Simulation summary

r2SCAN+D4+SOC run on tetragonal Cu₂GaAlSe₄ (#121) finished: electron effective mass m* = 0.12 m0
hybrid DFT (HSE06) run on PbNbP2O8 (C2/m) finished: formation enthalpy = -2.24 eV/atom
r2SCAN+D3(BJ) run on Ca6HfO8 (Fm-3m) finished: lowest optical-branch frequency at the BZ center (negative for an imaginary mode) = 123.7 cm-1, average high-frequency dielectric constant = 3.398, isotropically averaged refractive index n(λ → ∞) = 1.843, refractive index difference n_e − n_o = 0.000
BEEF-vdW run on orthorhombic RuAl (#67) finished: density of states within about 0.2 eV of the Fermi energy = 1.055 states/eV per atom
PET-MAD-S 1.6 (machine-learned potential) run on cubic CaSrMgMoO₆ (#216) (remark: without LO-TO splitting) finished: highest Γ-point phonon frequency = 863 cm-1
vdW-DF-cx run on tetragonal CuInSiS₄ (#82), (001) in-plane biaxial strain of -1% finished: energy relative to the unstrained structure = 0.529 meV/atom, average in-plane stress (tensile positive) = -0.407 GPa
PET-MAD-S 1.6 (machine-learned potential) run on cubic CsRbTe (#216) finished: lowest optical-branch frequency at the BZ center (negative for an imaginary mode) = 63.72 cm-1
hybrid DFT (HSE06) run on monoclinic Ca₂AuCu₃ (#8), at the lattice parameters of Ca₂AuZn₃ finished: density of states within about 0.2 eV of the Fermi energy = 0.335 states/eV per atom
SOGGA run on trigonal AuGeBi (#156) finished: density of states within about 0.2 eV of the Fermi energy = 0.440 states/eV per atom, average Fermi velocity = 10.33 10⁵ m/s
DFT (r2SCAN) run on BaPdAlIn (R3m), on the lattice of BaPdZnIn finished: density of states within about 0.2 eV of the Fermi energy = 0.707 states/eV per atom, average Fermi velocity = 4.054 10⁵ m/s
DFT (r2SCAN) run on GaAl2As3 (I-4m2), +1.2% biaxial strain in the (110) plane finished: lattice parameter a = 4.018 Å, cell parameter along the c axis = 17.20 Å, ρ = 4.170 g/cm^3, average nearest-neighbor distance ⟨d_NN⟩ = 2.466 Å, shortest center-to-vertex distance in the Ga coordination polyhedron = 2.470 Å, longest Ga bond length in the first coordination shell = 2.470 Å
DFT (r2SCAN) run on hexagonal Sr₂PdCuAs₂ (#187) finished: volume per atom = 23.1 Å³ per atom
hybrid DFT (HSE06) run on trigonal TaSi₄C₅ (#156) (remark: without LO-TO splitting) finished: highest Γ-point phonon frequency = 904 cm-1
DFT-PBEsol run on orthorhombic Al₃B₂Sb₅ (#44) (remark: without LO-TO splitting) finished: highest Γ-point phonon frequency = 534 cm-1
r2SCAN+D3(BJ)-ATM run on tetragonal Zr₄Ta₄CuAu₃ (#107) finished: formation enthalpy = -0.27 eV/atom
DFT-PBEsol run on orthorhombic BaZrTe₃ (#65) finished: density of states within about 0.2 eV of the Fermi energy = 0.190 states/eV per atom
hybrid DFT (HSE06) run on orthorhombic TiTaSi₂ (#71) (remark: doubtful: it includes the strain energy of another functional's geometry) finished: formation enthalpy = -0.46 eV/atom
DFT (r2SCAN) run on tetragonal BeZnS₂ (#122) finished: average κ_L at room temperature = 19.55 W m-1 K-1, κ_L (⊥ c, 300 K) = 19.89 W m-1 K-1, c-axis lattice thermal conductivity at room temperature = 18.86 W m-1 K-1, average lattice thermal conductivity of the isotopically pure crystal at room temperature = 20.59 W m-1 K-1
DFT-PBEsol run on monoclinic Be₂ZnCdS₄ (#7) finished: transverse elastic wave velocity in the polycrystal = 3.210 km s⁻¹, Debye temperature Θ_D from the average sound velocity = 410.4 K
DFT-PBEsol run on tetragonal CsMg₄P₃ (#123) (remark: without LO-TO splitting) finished: highest Γ-point phonon frequency = 355 cm-1
DFT-PBEsol run on 10H-SiC (#156), -0.5% uniaxial deformation along [0001] finished: calculated bandgap energy = 1.91 eV; vs experimental value: unstrained SiC (4H, P63mc): band gap 3.2 eV (scanning tunnelling spectroscopy)
MS-PBEl run on orthorhombic PdPtSe₂ (#47) finished: density of states within about 0.2 eV of the Fermi energy = 0.145 states/eV per atom
DFT-PBEsol run on rhombohedral Mg₂NF (#166) finished: VRH shear modulus G = 32.39 GPa, isotropic Young's modulus in the Voigt–Reuss–Hill (VRH) scheme = 87.71 GPa, elastic modulus C11 = 252.3 GPa, elastic modulus C12 = 57.24 GPa, elastic modulus C13 = 36.06 GPa
LC-ωPBE run on tetragonal MgGa₂Se₄ (#121), at the lattice parameters of MgAl₂Se₄ finished: calculated direct band gap = 6.794 eV; vs experimental value: unstrained MgGa2Se4 (defect chalcopyrite-like, tetragonal, I-4): band gap 2.96 eV (powder, 300 K, UV-Vis-NIR diffuse reflectance)